Calculated properties

Crystal & Symmetry & Case & Theory & Remark & Result & experiment \\
\hline
gas-phase dissociation Nb(NtBu)F3 → NbF3 + NtBu & - & - & r2SCAN-D4//ωB97X-D3(BJ) & not checked against measurements; a ground state's spin is unsure & bond dissociation energy (BDE) at 0 K 5.61 eV & - \\
OH-terminated amorphous HfO$_2$ (6.7 OH nm⁻²) & - & reaction O-H* + Hf(MeCp)2Me(OMe) → O-Hf(MeCp)2(OMe)* + CH4 (Hf(MeCp)2Me(OMe) = methoxo(methyl)bis(methylcyclopentadienyl)hafnium) at a full inhibitor layer of aniline (bound by aniline + OH* → C6H6N* + H2O; 4.2 per nm²), 1.19 nm² of surface per supercell & optB88-vdW//r2SCAN+rVV10 & not checked against measurements; a surface atom is drawn up, over an unknown barrier; from a constrained structure, not a true saddle; one patch of a glass that a learned potential made & transition-state energy relative to the separated reactants 2.48 eV; transition-state energy relative to the adsorbed state 3.49 eV; inhibitor-induced shift in transition-state energy (inhibited minus uninhibited surface, each at its best site) 3.13 eV & - \\
Al(C$_2$H$_5$)$_2$ adsorbate on RuAl(100), Al-terminated & - & - & rev-vdW-DF2 & - & minimum bond length from adsorbed-species aluminum to surface ruthenium 2.50 angstrom; shortest bond between an Al atom of the adsorbate and an Al atom of the surface 2.59 angstrom; minimum bond length from adsorbed-species carbon to surface aluminum 2.38 angstrom; max. Al-C bond length (adsorbate) 2.10 angstrom; d(C–C) in the adsorbate 1.54 angstrom & - \\
β-Ga2O3 & C2/m & As on Ga's site, on the 4i site with 6 O neighbours at a mean 2.00 Å & DD-RSH-CAM & the host's gap may be too wide & (+2/0) level relative to the valence band maximum 4.08 eV; (+2/0) level's depth below the conduction band minimum 1.67 eV & - \\
amorphous InGaO_x (In/Ga = 1/1) & - & O atom (bonded to 4 In; 2.84 Å from the defect) at interstitial H (charge -1; as H on metal; nearest metals In at 1.9 Å, In at 2.3 Å, In at 2.7 Å, In at 3.2 Å and Ga at 3.4 Å) & r²SCAN & such values missed their lab check; a learned potential made the glass; usually not the lowest form at this charge & ¹⁷O quadrupole coupling C_Q (eQV_zz/h) -1.63 MHz; asymmetry parameter of the nuclear quadrupole interaction 0.80 & - \\
orthorhombic Ge5 Ru3 Y2 & Ibam, orthorhombic & crystal structure from r2SCAN, cell edges c, a, b in order of increasing length & HSE06 & this method found a gap on its coarse mesh, which may be false & resistivity–mean free path product for transport along a, constant-λ approximation 86.0 ×10⁻¹⁶ Ω m²; ρ₀λ product along b (constant mean free path approximation) 321 ×10⁻¹⁶ Ω m²; c-axis ρ₀λ figure of merit in the constant-mean-free-path approximation 48.5 ×10⁻¹⁶ Ω m²; constant-mean-free-path ρλ (harmonic mean over the three principal axes) 84.8 ×10⁻¹⁶ Ω m² & - \\
one Li atom on free-standing monolayer 1T-SnS2 with one S vacancy in the upper face & - & at the transition state for passing through & r2SCAN+rVV10 & - & height above the mid-plane of the sheet 0.93 angstrom; Q$_B$(Li) 0.87 e; Hirshfeld spin moment of Li 0.01 μ_B; spin moment of the whole cell (N↑ − N↓) 1 μ_B; r$_{min}$(Li–S) 2.33 angstrom; r$_{min}$(Li–Sn) 2.61 angstrom & - \\
TiN(111) terminated by a full O overlayer where the next N plane would sit, with one H per three O & - & reaction O-H* + RuCpEt(CO)2 → O-Ru(C5H5)(CO)2* + C2H6 (RuCpEt(CO)2 = dicarbonyl(cyclopentadienyl)(ethyl)ruthenium), 0.93 nm² of surface per supercell & RPBE//r2SCAN+rVV10 & not checked against measurements & E(separated products) − E(separated reactants) 0.09 eV & - \\
zinc-blende indium monoarsenide & - & lanthanum on the indium site & r2SCAN+rVV10 & this charge state isn't settled & d$_{min}$(La–As), q = 0 2.84 angstrom; off-center distance of the La dopant, charge state 0 0.39 angstrom & - \\
H-transfer step from adsorbed CH$_3$CO to the Ni(111) surface, CH$_3$CO* → CH$_2$CO* + H* & - & - & rev-vdW-DF2 & this method missed its lab check & reaction barrier measured from the adsorbed reactant 0.78 eV & - \\
amorphous InGaZnO4 of low density (5.24 g/cm³) & - & Ga atom (bonded to 4 O at 1.82 to 1.96 Å), defect-free, quenched sample 3 & LAK on r2SCAN geometries & such values missed their lab check; a learned potential made the glass & ⁷¹Ga quadrupolar coupling constant C_Q 23.0 MHz & - \\
adsorbate-free W(110) surface & - & ordered monolayer of the thiol C6H6S (R-SH → RS* + ½ H2, R = phenyl) & r2SCAN+rVV10 on rev-vdW-DF2 geometries & this kind of calculation missed its lab check & optimal packing density among 3.54, 4.04 and 4.72 (lowest energy per molecule) 3.54 molecules/nm² & - \\
cubic Cd1 Li2 Pb1 & Fm$\bar{3}$m, cubic & - & GGA-PBEsol & - & a 6.736 angstrom & a = 6.69 Å (diffraction) \\
In-Ga-Zn oxide (amorphous, 2:2:1 metal atomic ratio) & - & Ga atom (bonded to 5 O; to 6 O without the defect; 2.45 Å from the defect) at interstitial H (charge +1; as a hydroxyl; nearest metals Ga at 2.5 Å, Ga at 2.5 Å, In at 2.6 Å, Ga at 2.7 Å and In at 3.1 Å) & LAK on r2SCAN geometries & such values missed their lab check; a learned potential made the glass & ⁷¹Ga quadrupolar coupling constant C_Q -27.2 MHz & - \\
the gas-phase reaction SiMe3Et → SiMe2Et + Me & - & - & r2SCAN-D4//PBE0-D3(BJ) & - & BDE at 298 K 356.1 kJ/mol & - \\
gas-phase reaction SiH2I2 → SiHI + HI & - & - & transition-state theory on CCSD(T)//PBE0-D3(BJ) with Lindemann falloff & the same calculation in ωB97M-V missed its lab check on main-group rates; the saddle lies below the separated products & lg(k/s⁻¹) at 300 °C in 100 Pa of N$_2$ -9.0 & - \\